How well do first-principles methods describe RbEr2Cu3S5 (Cmcm)?

Volume. Calculations give 20.14 Å³/atom with r²SCAN. Measurements give 20.28 Å³/atom (diffraction).